First-principles data

crystal & symmetry & system & method & remark & result & experimental value \\
\hline
orthorhombic AlCuW & Imma & - & LAK & doubtful: it includes the strain energy of another functional's geometry & formation energy -0.1 eV atom⁻¹ & - \\
triclinic AlSSe$_{2}$TeTlZn & P1 & - & r2SCAN+rVV10 & - & formation energy -0.6 eV atom⁻¹ & - \\
tetragonal LuN$_{4}$Sc$_{3}$ & P4/mmm & - & PET-OMAD-S (machine-learned potential) & - & single-crystal elastic constant C44 155.8 GPa; Poisson's ratio (Hill) 0.176; polycrystalline longitudinal sound velocity 7.860 km s⁻¹; transverse elastic wave velocity in the polycrystal 4.928 km s⁻¹; Debye temperature from elastic constants 714.9 K & - \\
rhombohedral NbS$_{6}$Sn$_{2}$ & R-3 & - & r2SCAN+D3(BJ) & - & theoretical density 4.284 g/cm3; average distance from each atom to its closest neighbor 2.506 Å; a 6.341 Å; unit-cell edge length c 17.45 Å; mean bond length between the Nb site and its 6 nearest neighbours 2.483 Å & - \\
trigonal As$_{2}$Bi$_{4}$S$_{3}$ & P-3m1 & - & DFT (LDA) & - & single-crystal elastic constant C33 58.53 GPa; single-crystal elastic constant C44 41.83 GPa; Poisson's ratio (Hill) 0.228 & - \\
CaF2 & Fm-3m & -2.25% uniaxial strain along [111] & DFT-r2SCAN & - & a 5.438 Å; theoretical density 3.227 g/cm3; average distance from each atom to its closest neighbor 2.323 Å; minimum first-shell distance around F 2.323 Å; largest F–ligand distance in the first coordination shell 2.365 Å; average lateral strain 0.747 % & unstrained CaF2 (Fm-3m): a = 5.451 Å, density 3.18 g/cm³ (natural) \\
NaCl-type SeSr & - & (001) plane strained biaxially by -1.2% & DFT-r2SCAN & - & theoretical density 4.566 g/cm3; average distance from each atom to its closest neighbor 3.101 Å; minimum first-shell distance around Se 3.101 Å; largest Se–ligand distance in the first coordination shell 3.150 Å; relative change in the (001) interplanar spacing 0.360 % & unstrained SeSr (Fm-3m): density 4.54 g/cm³ \\
tetragonal GaNiPt$_{2}$ & P4/mmm & - & DFT (LDA) & - & formation energy -0.4 eV atom⁻¹ & - \\
orthorhombic Bi$_{2}$GeO$_{5}$ & Cmc2$_{1}$ & - & DFT-PBEsol & - & atomic volume 14 A^3/atom & volume 14.46 Å³/atom (diffraction) \\
MoSi2-type AlAu$_{2}$ & I4/mmm & (110) plane strained biaxially by +1% & DFT-PBEsol & without LO-TO splitting & ω$_{max}$(Γ) 216 cm-1 & - \\
orthorhombic ordered Ge$_{0.5}$Si$_{4.5}$C & Pmm2 & - & revTPSS & - & N(E) within ~0.4 eV of E$_{F}$ 0.064 states/eV per atom & - \\
trigonal CuTe$_{2}$Y & P-3m1 & - & DFT-HSE06 & - & lowest zone-center optical phonon frequency (negative if imaginary) 20.52 cm-1 & - \\
rhombohedral BaGaIrNi & R3m & - & DFT-HSE06 & - & formation energy -0.3 eV atom⁻¹ & - \\
orthorhombic HfNSc$_{2}$ & Immm & (001) plane strained biaxially by +2.4% & DFT-PBEsol & - & lowest zone-center optical phonon frequency (negative if imaginary) 143.9 cm-1 & - \\
monoclinic ordered Zn$_{0.5}$Cd$_{0.25}$Hg$_{0.25}$S$_{0.75}$Se$_{0.25}$ & Pm & (001) plane strained biaxially by -1.2% & Stillinger-Weber (force field) & - & lowest zone-center optical phonon frequency (negative if imaginary) 64.96 cm-1 & - \\
T′-CuLa$_{2}$O$_{4}$ & I4/mmm & (001) plane strained biaxially by +1% & PET-OMAD-S (machine-learned potential) & - & atomic volume 14 A^3/atom & unstrained CuLa2O4 (Cmce): volume 13.58 Å³/atom (diffraction) \\
hexagonal HfMoSe2Te2 & P-6m2 & - & r2SCAN+rVV10 & - & lowest zone-center optical phonon frequency (negative if imaginary) 18.79 cm-1 & - \\
tetragonal ordered Mg$_{0.5}$Zn$_{0.5}$O & I4$_{1}$/amd & (001) plane strained biaxially by -2.25% & DSH & - & theoretical E$_{gap}$ 4.8 eV & Mg0.5Zn0.5O (alloy, P63mc): band gap 4.5 eV (film) \\
CGe7 & Pmm2 & - & DFT-r2SCAN & - & atomic volume 20 A^3/atom & - \\
trigonal Au$_{2}$CrO$_{2}$ & P-3m1 & (0001) plane strained biaxially by -1% & DFT-HSE06 & - & atomic volume 13 A^3/atom & - \\
Mg2NBr & R-3m & - & DFT-PBEsol & - & single-crystal elastic constant C33 149.6 GPa; single-crystal elastic constant C44 28.60 GPa; Poisson's ratio (Hill) 0.240; polycrystalline longitudinal sound velocity 6.196 km s⁻¹; transverse elastic wave velocity in the polycrystal 3.626 km s⁻¹; Debye temperature from elastic constants 484.3 K & - \\
orthorhombic ordered Ba$_{0.75}$Sr$_{0.25}$O & Cmmm & - & SOGGA & - & atomic volume 20 A^3/atom & - \\
trigonal F$_{6}$LiRbZn & P312 & +0.75% axial strain in the [0001] direction & DFT (LDA) & doubtful: the average over energy may be far from the value at the Fermi level itself, and can even change the other way & N(E) within ~0.2 eV of E$_{F}$ 1.228 states/eV per atom & - \\
ε-Cu$_{3}$Sn & Pmmn & - & DFT-r2SCAN & - & N(E) within ~0.2 eV of E$_{F}$ 0.257 states/eV per atom & - \\
orthorhombic RuSi & Immm & - & DFT-r2SCAN & without LO-TO splitting & ω$_{max}$(Γ) 492 cm-1 & - \\
orthorhombic Hf$_{2}$N$_{2}$Se & Immm & - & DFT-r2SCAN & - & formation energy -1.9 eV atom⁻¹ & - \\
Na2ZrBr6 & Fm-3m & - & DFT-PBEsol & - & formation energy -1.5 eV atom⁻¹ & - \\
CuZn2AlS4 & I-42m & - & r2SCAN+D3(BJ)-ATM & - & theoretical E$_{gap}$ 2.3 eV & - \\
tetragonal HgPb$_{3}$S$_{4}$ & P4/mmm & - & vdW-DF & - & single-crystal elastic constant C33 108.4 GPa; single-crystal elastic constant C44 17.14 GPa; Poisson's ratio (Hill) 0.273; polycrystalline longitudinal sound velocity 3.362 km s⁻¹; transverse elastic wave velocity in the polycrystal 1.880 km s⁻¹; Debye temperature from elastic constants 205.8 K & - \\
monoclinic Zn3AsBr3 & Pm & - & DFT-r2SCAN & - & atomic volume 27 A^3/atom & - \\
tetragonal Al$_{2}$Co$_{3}$V & P4/mmm & - & DFT-r2SCAN & - & theoretical density 6.708 g/cm3; average distance from each atom to its closest neighbor 2.455 Å; a 2.841 Å; unit-cell edge length c 8.639 Å; mean bond length between the V site and its 14 nearest neighbours 2.625 Å & - \\
orthorhombic GeMgO$_{4}$Pb & Pmc2$_{1}$ & - & DFT-r2SCAN & - & lowest zone-center optical phonon frequency (negative if imaginary) 66.40 cm-1 & - \\